- Li2Ni3RhO8 in C2/m: r²SCAN+U volume 9.8 Å^3/atom
- beta-Fe2O(PO4) in I41/amd: HSE06 hybrid DFT volume 11.2 Å^3/atom; vs lab value: volume 11.13 Å³/atom (17 K, diffraction)